r²SCAN predicts that C_N in Y₂NO in R-3m (site fraction 1/7) has a substitutional energy of 2.10 eV.
OFR2 gives V_Sn⁰ in Cu₂HgSnSe₃Te in Cm (32-atom host supercell, chemical potentials taken from the elemental phases) (remark: doubtful: it includes the strain energy of another functional's geometry) a formation energy of 2.44 eV.
GGA-PBEsol predicts that C substituting for O (next to 2 Ga and 1 Ta) in wolframite-type GaTaO4 in P2/c (1 in 16) has a substitutional energy of 7.59 eV.
GGA-PBEsol predicts that the (110) surface plane of ScIrGa₂ in Cmcm (film 11.5 angstroms in thickness) has a surface energy of 1.89 J/m^2.
r²SCAN predicts that the (010) surface plane of Sr₂Ag₂Ge in C2/c (film 6.0 angstroms in thickness) has a mean distance to the closest neighbouring atom of 2.875 Å, a slab thickness d between the centres of the outermost atoms of 4.995 Å and a closest atom–atom distance of 2.645 Å.
r²SCAN predicts that the (11-20) surface plane of MgSc₂Se in R-3m (film 7.2 angstroms in thickness) has a work function of 3.19 eV.
AM05 predicts that V_Se⁰ (site 1 of 2) in Zn₃SSeTe in Pm (24-atom host supercell, chemical potentials taken from the elemental phases) (remark: doubtful: it includes the strain energy of another functional's geometry) has a formation energy of 3.50 eV.
GGA-PBEsol predicts that Ti₄MoIr₃ in I4/mmm has a bulk modulus B of 237 GPa.
r2SCAN+rVV10 gives N_C (next to 4 W) in W₂TiSiC₄ in P3m1 (site fraction 1/16) (remark: doubtful: it includes the strain energy of another functional's geometry) a substitutional energy of -1.30 eV.
HSE gives Sc₂Te₃ in P2₁/m a lattice parameter along the a axis of 7.256 Å, a lattice constant b of 4.129 Å, a c of 10.43 Å, a density of 5.157 g cm⁻³, a mean distance to the closest neighbouring atom of 2.876 Å and a lattice parameter β (conventional cell) of 103.1 °. As measured, Sc2Te3 (hexagonal) has a density of 5.29 g/cm³ (298 K).
GGA-PBEsol predicts that the (11-20) surface plane of In₂Al₂BAs₅ in R3m (film 8.0 angstroms in thickness) has a surface energy of 0.43 J/m^2.
HSE gives V_Se⁰ (site 3 of 5) in SnGe₇Se₇Te in Pmm2 (32-atom host supercell, chemical potentials taken from the elemental phases) (remark: doubtful: it includes the strain energy of another functional's geometry) a formation energy of 2.15 eV.
HSE gives N substituting for O in ilmenite CdSnO3 in R-3 (1 in 24) (remark: doubtful: it includes the strain energy of another functional's geometry) a substitutional energy of 4.85 eV.
PBEsol+SOC gives Fe₅GaP in P4/mmm an electronic DOS in a window of about ±0.4 eV centered on the Fermi energy of 0.827 states/eV per atom, a maximum atom-resolved spin moment of 2.303 μ_B and a magnitude of the largest atomic orbital magnetic moment of 0.064 μ_B.
PBEsol+DMFT gives the (110) surface plane of Hf₂FeCu in Fm-3m (film 6.7 angstroms in thickness) a maximum long-time d-shell magnetic moment in the paramagnetic phase of 0.299 μ_B, a maximum equal-time d-shell moment of 1.804 μ_B and a quasiparticle mass renormalization of 1.154.
r²SCAN predicts that TaTi₃P₄ in C2 has an electronic DOS in a window of about ±0.4 eV centered on the Fermi energy of 0.782 states/eV per atom and an E_mix (ref. TiP and TaP, both I41md) of 27.86 meV atom⁻¹.
rVV10 gives Lu_Hf in HfVS₄ in P-3m1 (site fraction 1/6) an electronic DOS in a window of about ±0.4 eV centered on the Fermi energy of 0.510 states/eV per atom, a spin polarization ratio near the Fermi energy of 69.38 %, a total magnetic moment per cell of 6.071 μ_B and a maximum atom-resolved spin moment of 1.130 μ_B.
r²SCAN predicts that Sr₂AsAt in R-3m has a GH of 17.81 GPa, a Young's modulus E in the Hill approximation of 44.19 GPa, a single-crystal elastic constant C11 of 58.30 GPa, a single-crystal elastic constant C12 of 15.97 GPa, a single-crystal elastic constant C13 of 16.39 GPa and a single-crystal elastic constant C33 of 43.45 GPa.
MGGAC gives Li_Ti⁰ in LiTiNO in Pmmn (supercell size: 32 atoms) (remark: doubtful: the moment doesn't fit the electron count, so bands are partly filled on this k-mesh) a calculated maximum bandgap in the neighbourhood of the Fermi energy of 1.171 eV and a calculated energy gap between occupied and unoccupied states of 0.000 eV.
MACE-MPA-0 (machine-learned potential) gives Pb_Sn in HfZr₂SnSe₈ in P-3m1 (site fraction 1/4) (remark: doubtful: it includes the strain energy of another functional's geometry) a substitutional energy of 1.10 eV.
MACE-MPA-0 (machine-learned potential) predicts that S_Se⁰ (site 4 of 4) in W₃VS₄Se₄ in Cm (24-atom host supercell, chemical potentials taken from the elemental phases) (remark: doubtful: it includes the strain energy of another functional's geometry) has a formation energy of -0.44 eV.
r2SCAN+rVV10 predicts that the (110) surface plane of TiNbMnRu in P4mm (film 6.4 angstroms in thickness) (remark: doubtful) has an electronic DOS in a window of about ±0.2 eV centered on the Fermi energy of 0.729 states/eV per atom, a spin polarization ratio near the Fermi energy of -28.99 % and a maximum atom-resolved spin moment of 3.361 μ_B.
r²SCAN predicts that Ba_La in LaSbP₂ in Cm (11.1% Ba doping) has a lattice parameter along the a axis of 11.47 Å, a lattice constant b of 3.982 Å, a c of 4.408 Å, an average distance from the impurity site to the 9 nearest atoms of 3.277 Å and a volume change per atom of 1.629 %.
HSE gives RbBeF₃ in P2₁2₁2₁ a lattice parameter along the a axis of 4.648 Å, a lattice constant b of 5.755 Å and a c of 12.70 Å. Experiment gives RbBeF3 (P212121) a = 4.64 Å (diffraction, on the paper's own axes).